According to DFT (r2SCAN), monoclinic AgHg2Pu5 [P2/m, #10] (remark: the magnetic order is undecided) has a largest atomic moment of 5.34 μB, a magnetisation of 0.00 T, a size of the spin polarisation at Fermi level of 0.00 % and a lead of parallel spins over the best other order of -1 meV per magnetic atom.
According to r²SCAN+U+rVV10, orthorhombic CoHfO6Sn [Pna21, #33] has a largest atomic moment of 0.91 μB, a magnetisation of 0.00 T and a lead of parallel spins over the best other order of -6 meV per magnetic atom.
According to DFT (r2SCAN), monoclinic CaCu2O3 [C2/c, #15] has a largest atomic moment of 0.59 μB, a magnetisation of 0.00 T and a lead of parallel spins over the best other order of -63.2 meV per magnetic atom. Experiment gives CaCu2O3 (orthorhombic pseudo-ladder, Pmmn) an ordered moment of 0.2 μB (single crystal, for Cu, neutron diffraction).
At the DFT (r2SCAN) level, hexagonal AlCo3Hf2 [P63/mmc, #194] (remark: the magnetic order is undecided) shows a largest atomic moment of 0.49 μB, a magnetisation of 0.00 T, a size of the spin polarisation at Fermi level of 0.00 % and a lead of parallel spins over the best other order of -1 meV per magnetic atom.
At the r²SCAN+U level, rhombohedral NiO2Zn [R-3m, #166] shows a largest atomic moment of 1.69 μB, a magnetisation of 0.00 T and a lead of parallel spins over the best other order of -6 meV per magnetic atom.
According to r²SCAN+U, orthorhombic ferric oxide (Fe2O3) [Imma, #74] has a largest atomic moment of 3.97 μB, a magnetisation of 0.53 T and a lead of parallel spins over the best other order of -279 meV per magnetic atom. In experiments on Fe2O3 (maghemite (γ)), the saturation magnetisation is 0.54 T (298 K). In experiments on Fe2O3 (α, corundum, R-3c), the ordered moment is 5 μB (for Fe, approximate, neutron diffraction).
According to r²SCAN+U, monoclinic Ba4Ni5O20Si4 [C2/m, #12] has a largest atomic moment of 1.61 μB, a magnetisation of 0.00 T and a lead of parallel spins over the best other order of -5.1 meV per magnetic atom.
At the DFT (r2SCAN) level, tetragonal F2NaO2Ru [P-421c, #114] shows a largest atomic moment of 1.15 μB, a magnetisation of 0.00 T and a lead of parallel spins over the best other order of -182 meV per magnetic atom.
According to DFT (r2SCAN), TiFeRh3ZnGa2 [Pmm2] has a largest atomic moment of 2.32 μB, a magnetisation of 0.00 T, a size of the spin polarisation at Fermi level of 0.00 % and a lead of parallel spins over the best other order of -61 meV per magnetic atom.
According to DFT (r2SCAN), tetragonal Cu2FeMg [I-4m2, #119] has a largest atomic moment of 2.90 μB, a magnetisation of 0.00 T, a size of the spin polarisation at Fermi level of 0.00 % and a lead of parallel spins over the best other order of -11 meV per magnetic atom.
At the DFT (r2SCAN) level, tetragonal Cr3In2Mn3 [P-4m2, #115] shows a largest atomic moment of 3.93 μB, a magnetisation of 0.71 T, a size of the spin polarisation at Fermi level of 2 % and a lead of parallel spins over the best other order of -456 meV per magnetic atom.
At the DFT (r2SCAN) level, MgNi3Fe5Cr3O16 [R3m] shows a largest atomic moment of 3.71 μB, a magnetisation of 0.00 T and a lead of parallel spins over the best other order of -218 meV per magnetic atom.
At the r²SCAN+U level, monoclinic F8Fe2Ni [C2, #5] shows a largest atomic moment of 4.03 μB, a magnetisation of 0.00 T and a lead of parallel spins over the best other order of -108 meV per magnetic atom.
According to r²SCAN+U, triclinic Cr2NiO6Zr [P-1, #2] has a largest atomic moment of 2.41 μB, a magnetisation of 0.00 T and a lead of parallel spins over the best other order of -54 meV per magnetic atom.
According to DFT (r2SCAN), monoclinic BCo2Fe2 [Pm, #6] (remark: the magnetic order is undecided) has a largest atomic moment of 3.10 μB, a magnetisation of 1.86 T, a size of the spin polarisation at Fermi level of 16 % and a lead of parallel spins over the best other order of 0.0 meV per magnetic atom. Experimentally, BCo2Fe2 (amorphous) has a saturation magnetisation of 1.499 T.
At the r²SCAN+U level, trigonal GeLi2Mn3O6 [P-31m, #162] shows a largest atomic moment of 3.85 μB, a magnetisation of 0.00 T and a lead of parallel spins over the best other order of -249 meV per magnetic atom.